Simulation summary

DFT-PBEsol run on NiFe, (101)-oriented film, with a thickness of about 8 Å finished: electron work function = 5.01 eV
DFT-PBE run on Fe4SbAs3S4 in P1 (remark: doubtful) finished: electron band mass = 3.01 m₀
DFT-PBEsol run on CoPtNi, (001)-oriented film, ~13 Å thick ({0001} of the parent hexagonal lattice), outermost Pt replaced by Au finished: electron work function = 4.94 eV
hybrid DFT (HSE06) run on AgCuGa2O4 in P-6m2, no. 187 finished: calculated largest energy gap near the Fermi level = 1.858 eV, calculated electronic gap between occupied and empty levels = 1.858 eV
MACE-MPA-0 (machine-learned potential) run on Lu3AlO6 in Cm, no. 8 finished: Hill-averaged shear modulus GH = 48.85 GPa, Young's modulus E in the Hill approximation = 120.2 GPa, largest normal-mode wavenumber at the simulation cell's Brillouin-zone center = 733.1 1/cm, isotropic Poisson ratio (VRH) = 0.231, longitudinal acoustic velocity (polycrystalline average) = 4.189 km s⁻¹, vt (polycrystal) = 2.479 km s⁻¹
PET-OMAD-S (machine-learned potential) run on Mo2WSn6 in C222, no. 21 finished: formation energy = 0.20 eV atom⁻¹
DFT-PBEsol run on CoCu2 in I4/mmm, no. 139, (110) surface, 6.9-Å-thick slab finished: net magnetization = 0.57 Bohr magnetons per atom
PBE0@PBE run on ordered Hf0.5Zr0.5S2 in C2/m, no. 12, nanosheet, 2 ML finished: calculated band-gap energy = 2.63 eV
r²SCAN+D3(BJ)-ATM run on NbSe2 in P63/mmc, no. 194, nanosheet, 3 ML finished: electronic DOS in a window of about ±0.2 eV centered on the Fermi energy = 0.885 states/eV per atom
PET-OMAD-S (machine-learned potential) run on ordered PtGe0.5Si0.5 in Pmma, no. 51 finished: formation energy = -0.52 eV atom⁻¹
HSE06@PBE run on 2H-GaP, (11-20) surface, 3.8-Å-thick slab finished: calculated band-gap energy = 2.74 eV; vs expt.: GaP (P63mc): band gap 2.19 eV (nanostructure, film, 10 K, photoluminescence excitation)
DFT-PBEsol run on MgAlB4 in Immm, no. 71, Cd at the Al position (Cd_Al), substitution level 1/4 finished: electronic DOS in a window of about ±0.4 eV centered on the Fermi energy = 0.169 states/eV per atom